{"formula": "InGaAsSb", "sg": "Pmm2", "case": "(100) surface, 15.3 Å film", "xc": "DFT-PBE", "electron affinity [eV]": 4.25}
{"formula": "HfSSe", "case": "sheet", "xc": "DFT-PBEsol", "electron affinity [eV]": 5.06}
{"formula": "B1 ZnO", "case": "(001) slab, 4.3 Å thick film", "xc": "HSE06@PBE", "electron affinity [eV]": 4.03, "observed": "ZnO (P63mc): electron affinity 4.4 eV (approximate value)"}
{"formula": "SnGeO4", "sg": "#65", "case": "(010) slab, 6.6 Å thick film", "xc": "DFT-PBE", "electron affinity [eV]": 6.45}
{"formula": "half-Heusler TiPtGe", "case": "(110) slab, 10.4 Å thick film", "xc": "DFT-PBE", "electron affinity [eV]": 3.94}
{"formula": "Y2O3", "case": "(100) film, thickness ~11 Å, Se replacing the outermost O atoms", "xc": "WC", "electron affinity [eV]": 3.48}
{"formula": "rhombohedral WS2", "case": "sheet, layer count 2", "xc": "PBE+D3(BJ)", "remark": "doubtful", "electron affinity [eV]": 3.85}
{"formula": "rock-salt YN", "sg": "Fm-3m", "case": "(001) surface, 7.3 Å film", "xc": "SCAN", "electron affinity [eV]": 2.59}
{"formula": "GaAlAs2", "case": "(11-20) film, slab thickness ca. 8 Å, Miller indices {110} referred to the underlying cubic lattice", "xc": "DFT-PBEsol", "electron affinity [eV]": 4.21}
{"formula": "M'-YTaO4", "sg": "#13", "case": "(010) slab, 10.8 Å thick film", "xc": "DFT-PBEsol", "electron affinity [eV]": 3.49}
{"formula": "MgCd2SeTe2", "sg": "#156", "case": "(11-20) slab, 8.9 Å thick film", "xc": "PBEsol+D3", "electron affinity [eV]": 3.84}
{"formula": "zinc-blende CdS", "case": "(110) slab, 10.3 Å thick film", "xc": "HSE06@PBE", "electron affinity [eV]": 4.12, "observed": "CdS (P63mc): electron affinity 4.5 eV"}
{"formula": "wurtzite GaAs", "case": "(10-10) slab, 13.8 Å thick film", "xc": "PBE+D3(BJ)", "electron affinity [eV]": 3.79, "observed": "GaAs (F-43m): electron affinity 4.07 eV (300 K)"}
{"formula": "SnPbSeTe", "sg": "#129", "case": "(100) slab, 8.8 Å thick film", "xc": "DFT-PBE", "electron affinity [eV]": 3.78}
{"formula": "BiSbSe3", "sg": "R3m", "case": "sheet, 2 layers", "xc": "PBE+D3(BJ)", "remark": "doubtful", "electron affinity [eV]": 5.04}
{"formula": "SnGe3", "sg": "#160", "case": "(11-20) slab, slab thickness 6.3 Å, H-passivated", "xc": "PBE+D3(BJ)", "electron affinity [eV]": 3.40}
{"formula": "InSbSe2Te", "case": "sheet", "xc": "DFT (LDA)", "remark": "doubtful", "electron affinity [eV]": 5.27}
{"formula": "GaAl3N4", "sg": "#8", "case": "(010) slab, 7.8 Å thick film", "xc": "DFT-PBEsol", "electron affinity [eV]": 3.29}
{"formula": "ScNbO4", "sg": "#31", "case": "(100) slab, 8.5 Å thick film", "xc": "DFT-PBE", "electron affinity [eV]": 3.21}
{"formula": "gamma-InSe", "sg": "R3m", "case": "sheet, 3 layers", "xc": "PBE+D3(BJ)", "electron affinity [eV]": 4.70, "observed": "InSe (layered, R3m): electron affinity 4.45 eV (few layers)"}
{"formula": "HfZr2Se6", "sg": "#148", "case": "sheet, layer count 4", "xc": "DFT (LDA)", "electron affinity [eV]": 5.45}
{"formula": "AlNbO4", "sg": "#30", "case": "(010) slab, 6.9 Å thick film", "xc": "DFT-r2SCAN", "electron affinity [eV]": 4.65}
{"formula": "CdI2-type HfS2", "case": "sheet, layer count 2", "xc": "r²SCAN+D3(BJ)", "electron affinity [eV]": 5.09}
{"formula": "IrSbS", "sg": "#31", "case": "(100) slab, 3.8 Å thick film", "xc": "DFT-PBE", "electron affinity [eV]": 4.36}